monoclinic GeSi2N4 (No. 6), +1.5% equibiaxial strain in (001) by DFT (PBEsol) → mean atomic volume 11.3 A^3/atom
hexagonal LaPt5 (No. 191), +1.6% strain along the [1-100] axis, no transverse cell relaxation by r2SCAN meta-GGA → mean nearest-neighbour distance 2.781 angstrom, minimum distance from Pt to its nearest neighbors 2.708 angstrom, longest Pt bond length in the first coordination shell 2.743 angstrom
Te (Pm-3m) by PET-OMat-S (machine-learned potential) → longitudinal wave speed cL in a polycrystal 3.066 km/s, polycrystalline transverse sound velocity 1.423 km/s, Debye temperature derived from elastic moduli 148.9 K [experiment: Te (P3121): longitudinal speed of sound = 2610 m/s, Debye temperature = 153 K (low-temperature value); Te (P3221): transverse speed of sound = 1.41 km/s (polycrystal, 98% dense, ultrasonic pulse-echo)]
VPBr, sheet, -1% biaxial strain in its plane by r2SCAN meta-GGA → DOS within ~0.2 eV of EF 0.576 states/eV per atom, largest on-site spin moment 0.487 μ_B
beta-Si3N4 (P63/m), +1% uniaxial strain along [0001] by GFN1-xTB (tight binding) → calculated electronic band gap 4.96 eV [experiment: unstrained Si3N4 (amorphous): band gap = 5.0 eV (stoichiometric)]
orthorhombic InGaAlSb3 (No. 44) by PBE+D3 → calculated smallest valence-to-conduction band gap at the same k-point 0.240 eV
Pd2SiGe (P21), -2% uniaxial strain along [010] by PET-MAD-S 1.6 (machine-learned potential) → energy difference ΔE with respect to the unstrained lattice 2.340 meV per atom, uniaxial normal stress (compression negative) -2.514 GPa
tetragonal Ba2TiMnO6 (No. 123) by TPSS (remark: not the ground state) → net magnetization 0.30 μ_B/atom
monoclinic InGa2Al2N5 (No. 8), +2.4% strain applied along the [001] axis by PET-OMat-S (machine-learned potential) → mean atomic volume 12.1 A^3/atom
monoclinic Zr7C3N4 (No. 12), +0.8% equibiaxial strain in (001) by DFT (PBE) → longest N bond length in the first coordination shell 2.365 angstrom, out-of-plane strain ε⊥ for the (001) orientation -0.449 %
monoclinic InAlO3 (No. 8), +1% equibiaxial strain in (010) by DFT (PBE) → mean atomic volume 11.8 A^3/atom
tetragonal Sr2ScNbO6 (No. 123) by MACE-MPA-0 (machine-learned potential) → incompressibility 147 GPa